Calculations on the Cs16Hg7BeI8Br24(010) surface [Cm] with DFT (r2SCAN) (remark: perhaps lowered by a distortion) yield a surface energy per unit area of 0.30 J m-2.
With DFT (r2SCAN), we obtain for Hf4NiRh [F-43m] an incompressibility of 152 GPa.
Calculations on the CaAu2(031) surface [Imma] with DFT (r2SCAN) yield a surface energy per unit area of 0.86 J m-2.
Calculations on the (112) surface of Hf2Cu2Ga3 [Cmcm] with DFT (r2SCAN) yield a vacuum work function of 4.47 eV.
Calculations on Ti2Be2Ga [P4/mbm] with DFT (r2SCAN) yield a cell volume per atom of 12.9 Å3/atom.
With hybrid DFT (HSE06), we obtain for M-YTaO4 [C2/c] (remark: without LO-TO splitting) a highest Γ-point phonon frequency of 831 cm-1. In experiments on it, the highest zone-centre phonon is 825 cm⁻¹ (powder, Raman at room temperature).
With the study of a defect (r2SCAN+rVV10, against HSE06's band edges), we obtain for an As-for-Se substitution in CsRe6Se8I3 [P2_1/c] a defect formation energy at mid-gap under the most favorable growth conditions of 0.42 eV.
With DFT (r2SCAN), we obtain for the Ge11CN16(10-2) surface [Pm] (remark: may be polar) a surface energy per unit area of 1.38 J m-2.